Crystal	Space group	Theory	B_0 (RPA) [GPa]	experiment
Ti₃GaC	No. 221	the RPA on the bulk modulus (on r2SCAN's orbitals)	158	-
La3AlO6	Cmc21	the RPA on the bulk modulus (on r2SCAN's orbitals)	124.5	-
CdGa₄As₄S	No. 160	the RPA on the bulk modulus (on r2SCAN's orbitals)	71.7	-
chalcopyrite CuBS₂	-	the RPA on the bulk modulus (on r2SCAN's orbitals)	120.7	-
Sr₄Hf₃O₁₀	No. 139	the RPA on the bulk modulus (on r2SCAN's orbitals)	160.4	-
Li₈Bi₂Te	No. 139	the RPA on the bulk modulus (on r2SCAN's orbitals)	31	-
Sc4SiS2	Cmmm	the RPA on the bulk modulus (on r2SCAN's orbitals)	78	-
TaVP	No. 62	the RPA on the bulk modulus (on r2SCAN's orbitals)	231	-
ScHf	No. 187	the RPA on the bulk modulus (on r2SCAN's orbitals)	85.1	-
3R-silver aluminate	-	the RPA on the bulk modulus (on r2SCAN's orbitals)	171	-
Ga₂GeS	No. 122	the RPA on the bulk modulus (on r2SCAN's orbitals)	63	-
Hf₄C₃P	No. 166	the RPA on the bulk modulus (on r2SCAN's orbitals)	218	-
CrB4	Pnnm	the RPA on the bulk modulus (on r2SCAN's orbitals)	253	bulk modulus 232 GPa
MgHgTe₂	No. 160	the RPA on the bulk modulus (on r2SCAN's orbitals)	41	-
MgZr₃O	No. 63	the RPA on the bulk modulus (on r2SCAN's orbitals)	111	-
HfPd₇As₂	No. 139	the RPA on the bulk modulus (on r2SCAN's orbitals)	166.9	-